Computed values

optB88-vdW run on MgCdSSe (space group Pm), Br substituting for S (next to 3 Cd and 1 Mg), 1 in 8 (remark: doubtful: it includes the strain energy of another functional's geometry) finished: energy of substitution = 0.91 eV
HSE run on cadmium indium oxide (space group I41/amd, no. 141), Gd atom occupying an In lattice site (Gd_In), 1 in 8 finished: theoretical width of the largest electronic gap close to E_F = 2.582 eV, theoretical energy separation between the highest filled and lowest empty states = 2.582 eV, cell spin magnetic moment = 7 μ_B, max. atomic spin moment m_s = 6.920 μ_B
r²SCAN run on MgCoO3 (space group R-3), N substituting for O, 1 in 24 finished: cell length a = 4.885 Å, lattice parameter c = 13.59 Å, atomic volume change ΔΩ/Ω_0 = 0.691 %
HSE run on Mg4ZrZn5 (space group P4/mmm), (110) surface, 4.5 Å film (remark: doubtful: it includes the strain energy of another functional's geometry) finished: specific surface energy = 0.90 J m⁻²
r2SCAN+SOC run on ordered V3W0.5Mo0.5 (space group Amm2, no. 38), neutral vacant Mo site (Va_Mo), 32-atom cell, from the pure elements (remark: doubtful: it includes the strain energy of another functional's geometry) finished: formation enthalpy = 3.62 eV
mBEEF run on Hf2TaRu (space group P4/mmm, no. 123), Sc atom occupying a Hf lattice site (Sc_Hf), 1 in 16 finished: near-Fermi-level density of states (DOS, window half-width ≈ 0.4 eV) = 0.835 states/eV per atom
HSE run on Sc2ZrCoCu2Al3 (space group Amm2), (010) surface, 5.7 Å film finished: theoretical energy gap = 0.00 eV
PET-MAD-S 1.6 (machine-learned potential) run on Cu3Sn (space group I4/mmm, no. 139) finished: mean atomic volume = 14.1 A^3/atom [experiment: Cu3Sn (Cmcm): volume 14.28 Å³/atom (293 K, diffraction)]
r2SCAN+rVV10 run on RbTiSe2 (space group C2/c), (001) surface, 11.0 Å film finished: E_vac − E_VBM = 4.17 eV
r2SCAN+D4 run on alpha-silver aluminum oxide, Zn atom occupying an Al lattice site (Zn_Al), 1 in 7 finished: energy of substitution = 5.66 eV
HSE run on CoAuSn4, (10-10) film, about 8 Å thick ({211} on the underlying cubic axes), with In for the outermost Sn (remark: doubtful: a label or description may not fit the structure that was computed) finished: near-Fermi-level density of states (DOS, window half-width ≈ 0.2 eV) = 0.458 states/eV per atom
MS1 run on LaTiO3 (space group R-3c), N substituting for O, 1 in 18 finished: near-Fermi-level density of states (DOS, window half-width ≈ 0.4 eV) = 0.428 states/eV per atom
HSE12s run on (100)-oriented TiFe2Al5 surface (space group I4/mmm, no. 139), 3.9 Å film finished: theoretical energy gap = 0.00 eV
r²SCAN run on GeSiC (space group P1, no. 1), Pb atom occupying a Ge lattice site (Pb_Ge) (site 3 of 4), 1 in 8 finished: near-Fermi-level density of states (DOS, window half-width ≈ 0.4 eV) = 0.129 states/eV per atom
r2SCAN+rVV10 run on (10-10)-oriented YbNiAl surface (space group P-62m, no. 189), 17.1 Å film (remark: doubtful) finished: near-Fermi-level density of states (DOS, window half-width ≈ 0.2 eV) = 1.579 states/eV per atom
WC run on Y8Ag2Ga, film, in (100) orientation,, about 8 Å thick (on the ordered crystal's own axes), with Cd for the outermost Ag finished: vacuum work function = 2.86 eV
DD-RSH-CAM run on Cd5PbS6 (space group C2/m, no. 12) finished: theoretical energy gap = 1.28 eV
HSE run on PbTi2O5 (space group Pmmn), neutral O vacancy (2-fold site), 32-atom cell finished: mean outward relaxation of the nearest neighbours around the defect = 0.058 Å, maximum host-atom displacement Δr_max = 0.156 Å
DFT-LDA run on HfTaS2Se2 (space group C2/m, no. 12), P atom occupying a S lattice site (P_S), 1 in 12 (remark: doubtful: it includes the strain energy of another functional's geometry) finished: energy of substitution = 1.73 eV
HSE run on Ni4Co8Pd3Pt (space group P3m1, no. 156) (remark: doubtful) finished: ΔE_f = -0.19 eV/atom
rVV10 run on strontium hydride iodide (space group P4/nmm, no. 129), freestanding sheet, 2 layers finished: conduction band minimum below the vacuum level = 2.87 eV
MEAM (force field) run on VPd11 (space group Cmmm, no. 65) finished: mean atomic volume = 14.6 A^3/atom
PET-OMAD-S+D3(BJ) (machine-learned potential) run on ordered Hf0.5Ti0.5WO4 (space group Cm, no. 8) finished: highest phonon frequency at q = 0 for the cell used in the calculation = 868.8 cm⁻¹, ΔH_mix relative to HfWO4 (C2/m) and TiWO4 (C2/m) = 8.658 meV per atom
HSE run on (001)-oriented Rh2ZnIn5 surface (space group P42/m, no. 84), 10.7 Å film finished: theoretical energy gap = 0.00 eV
SG4 run on WAl5 (space group P6322, no. 182), Ge atom occupying an Al lattice site (Ge_Al) (site 1 of 3), 1 in 40 finished: near-Fermi-level density of states (DOS, window half-width ≈ 0.4 eV) = 0.203 states/eV per atom
HISS run on Mg2CuAs2O8 (space group P-1), (001) surface, 6.2 Å film finished: max. atomic spin moment m_s = 0.790 μ_B
sX-LDA run on Sn2O3 (space group R-3), sheet, 1 layer finished: conduction band minimum below the vacuum level = 2.53 eV
r²SCAN run on (100)-oriented ScNbPt2Sn2 surface (space group Pmn21, no. 31), 8.8 Å film finished: conduction band minimum below the vacuum level = 4.08 eV
r²SCAN run on SnGeS4 (space group I-4) finished: ΔE_f = -0.42 eV/atom
MS1 run on Ti5CrSi2 (space group P-4m2, no. 115) finished: theoretical energy gap = 0.00 eV
r²SCAN run on LaAu3Al3 (space group Pmmn), (100) surface, 8.8 Å film finished: specific surface energy = 1.18 J m⁻²
HSE run on Li2AgAsSe3S (space group Cm, no. 8) finished: theoretical energy gap = 2.07 eV